At the PET-OMAD-S (machine-learned potential) level, MgLi2SnTe4 (space group I-4) (at 2 GPa) shows a cell volume per atom of 30.0 Å³ per atom.
At the DFT-LDA level, Mg3BN3 (space group P63/mmc) shows a cell volume per atom of 12.0 Å³ per atom. When it is measured, the volume is 12.46 Å³/atom (diffraction).
According to GFN1-xTB (tight binding), In$_{8}$PAs$_{6}$Sb (space group R3m) has a cell volume per atom of 28.6 Å³ per atom.
At the PET-OMat-S (machine-learned potential) level, Lu$_{2}$O$_{2}$Te (space group P$\bar{3}$m1) ((10$\bar{1}$0) plane strained biaxially by +0.5%) shows a cell volume per atom of 18.0 Å³ per atom.
At the MACE-MPA-0 (machine-learned potential) level, Cs$_{2}$Rb$_{2}$TlBr$_{5}$ (space group C2) shows a cell volume per atom of 45.0 Å³ per atom.
At the HSE level, HfTiNbAu (space group P4mm) shows a cell volume per atom of 18.3 Å³ per atom.
At the PET-OMat-S+D3(BJ) (machine-learned potential) level, HgSb$_{2}$S$_{4}$ (space group C2/m) shows a cell volume per atom of 24.2 Å³ per atom.
At the r²SCAN level, CdZn$_{5}$S$_{4}$Se$_{2}$ (space group P3m1) (under 2 GPa) shows a cell volume per atom of 20.9 Å³ per atom.
At the LAK level, Ta$_{2}$SiGe (space group Amm2) shows a cell volume per atom of 16.3 Å³ per atom.
According to r²SCAN+SOC, IrCu$_{5}$ (space group R32) has a cell volume per atom of 12.1 Å³ per atom.
According to r²SCAN, Ag$_{5}$Sn (space group P$\bar{6}$2m) ((0001) plane strained biaxially by -1%) has a cell volume per atom of 18.0 Å³ per atom.
According to r²SCAN, Ga$_{2}$AlP$_{2}$Sb (space group I$\bar{4}$m2) (under 1.5 GPa) has a cell volume per atom of 22.5 Å³ per atom.
According to BEEF-vdW, BaAu3Ga2 (space group P6/mmm) has a cell volume per atom of 23.3 Å³ per atom.
At the GGA-PBEsol level, NiGe (space group Pmmn) shows a cell volume per atom of 12.8 Å³ per atom. As measured, NiGe (Pnma) has a volume of 13.40 Å³/atom (diffraction).
According to GGA-PBEsol, La$_{2}$IrPd (space group Amm2) has a cell volume per atom of 23.6 Å³ per atom.
At the r²SCAN+D3(BJ)-ATM level, Y2TiNbSi2 (space group P-4m2) shows a cell volume per atom of 20.4 Å³ per atom.
At the r²SCAN+D3(BJ) level, VSnS$_{3}$Se (space group Pm) shows a cell volume per atom of 21.4 Å³ per atom.
According to PET-OMAD-S+D3(BJ) (machine-learned potential), SrBi$_{2}$O$_{4}$ (space group C2/m) ((100) plane strained biaxially by -1.5%) has a cell volume per atom of 16.2 Å³ per atom.
According to r²SCAN, SrCuIn$_{2}$Ge (space group I4mm) has a cell volume per atom of 22.9 Å³ per atom.
According to BEEF-vdW, Ag2Zn2AlGaTe6 (space group P1) has a cell volume per atom of 31.7 Å³ per atom.
At the HSEsol+SOC level, AlB2-type BaGa$_{2}$ (space group P6/mmm) shows a cell volume per atom of 28.1 Å³ per atom.
According to GGA-PBEsol, GaAl$_{3}$AsP$_{2}$Sb (space group Cm) has a cell volume per atom of 23.0 Å³ per atom.
According to GGA-PBEsol, In$_{2}$AlAsSb$_{2}$ (space group I$\bar{4}$m2) has a cell volume per atom of 30.6 Å³ per atom.
According to r²SCAN+D3(BJ), ZrMoS$_{2}$SeTe (space group P1) has a cell volume per atom of 22.2 Å³ per atom.